compound	symmetry	case	functional	remark	ΔHf [eV/atom]	measured
InRu2Al3	P4/mmm	-	OFR2	-	-0.41	-
ordered YCuSnSe2.5S0.5	P1, triclinic	-	BEEF-vdW	-	-1.00	-
Mg6SeS5	P-62m	-	WC	doubtful: it includes the strain energy of another functional's geometry	-1.45	-
RbCO3	R-3c	-	HSE06	-	-1.25	-
Sc2WB6	P6/mmm	-	r²SCAN	-	-0.82	-
ordered MgHf0.5Ti0.5N2	P2/m, monoclinic	-	HSE06	-	-1.46	-
Cu1 Ge1 Te1	Pmn2_1, orthorhombic	-	optPBE-vdW	-	0.07	-
Cu2 In1 Ni2 Sn1	I4mm, tetragonal	-	HSE06	-	-0.08	-
C1 Mo3 N3 Ti1	P3m1, trigonal	-	PBEsol	-	-0.78	-
ordered Na1.5Li0.5Se	P-4m2, tetragonal	-	r²SCAN	-	-1.28	-
ordered BaMg2Se2.5S0.5	C2, monoclinic	-	PBEsol	-	-1.53	-
Ga1 La1 O1 Se2	Aem2, orthorhombic	-	HSE06	-	-1.95	-
ordered Li3Sb0.5As0.5	P-6m2, hexagonal	(1,1) superlattice	BEEF-vdW	-	-0.65	-
Se7 Si2 Y2	C2/m, monoclinic	-	PBEsol	-	-0.89	-
MgAlBF8	Cm	-	r2SCAN+D3(BJ)	-	-3.50	-
ordered Co5Si0.5Ge0.5	Imm2, orthorhombic	-	N12	-	-0.21	-
ordered BePbP1.5Sb0.5	C2, monoclinic	-	r²SCAN	-	-0.04	-
CdNbPd2	P4/mmm	-	PBEsol	-	-0.39	-
Fe1 Se2 Ta1 Te1	Pm, monoclinic	-	LDA	not the ground state; doubtful: it includes the strain energy of another functional's geometry	-0.35	-
MoNi4	I4/m	-	MACE-MPA-0 (machine-learned potential)	-	-0.08	-
KSrP	F-43m	-	LDA	-	-0.72	-
Ca1 Li1 P1	P-6m2, hexagonal	-	r²SCAN	-	-1.04	-
D022 TaNi3	-	-	SCAN	-	-0.35	-
Hf1 Ru2 Sb2	I4/mmm, tetragonal	-	PET-MAD-S 1.6 (machine-learned potential)	-	0.07	-
Cl4 Cs2 O2 Ru1	I4/mmm, tetragonal	-	LDA	-	-1.51	-
Ir1 P1 Zr1	P-62m, hexagonal	-	HSE06	-	-1.29	-
Co5 Ta1	Cmmm, orthorhombic	-	optB88-vdW	doubtful: it includes the strain energy of another functional's geometry	-0.11	-
Ti4 W1	R-3m, rhombohedral	-	r2SCAN+SOC	-	0.05	-
Ag1 Cs4 Cu3	Pmm2, orthorhombic	-	PET-OMAD-S (machine-learned potential)	doubtful: it relaxed to a cell whose proportions differ from the given one's by over 8%	0.33	-
Ag4 In3 Sb4 Sn1	Pm, monoclinic	-	optB88-vdW	doubtful: it includes the strain energy of another functional's geometry	0.08	-
Co1 N1 Sc3	Pm-3m, cubic	-	WC	doubtful: it includes the strain energy of another functional's geometry	-0.86	-
HfPt	P4/nmm	-	MACE-MPA-0 (machine-learned potential)	-	-0.98	HfPt (Cmcm): formation enthalpy = -226 kJ/mol (experimental value quoted from Gachon et al.)